Cs2TaCl6 (Fm-3m): calculated and measured properties

Lattice constant a
- calculated, r²SCAN: 10.36 Å
- calculated, GGA-PBE: 10.59 Å
- expt.: 10.271 Å (200 K, diffraction)
- expt.: 10.329 Å (cubic K2PtCl6-type, 300 K, powder XRD)

Volume
- calculated, RPBE: 36.5 Å³/atom
- calculated, GGA-PBE: 33.27 Å³/atom
- calculated, PET-OMat-S (machine-learned potential): 33.44 Å³/atom
- calculated, r²SCAN+rVV10: 29.63 Å³/atom
- calculated, rev-vdW-DF2: 29.64 Å³/atom
- calculated, r²SCAN: 30.97 Å³/atom
- calculated, SevenNet-l3i5 (machine-learned potential): 33.75 Å³/atom
- calculated, GGA-PBEsol: 29.61 Å³/atom
- expt.: 30.10 Å³/atom (200 K, diffraction)

Formation energy
- calculated, GGA-PBE: -1.721 eV/atom
- calculated, r²SCAN: -1.977 eV/atom
- calculated, rev-vdW-DF2: -1.868 eV/atom
- calculated, r²SCAN+rVV10: -2.045 eV/atom
- expt.: -1711 kJ/mol, or -1.97 eV/atom (formation enthalpy, single crystal, 298 K)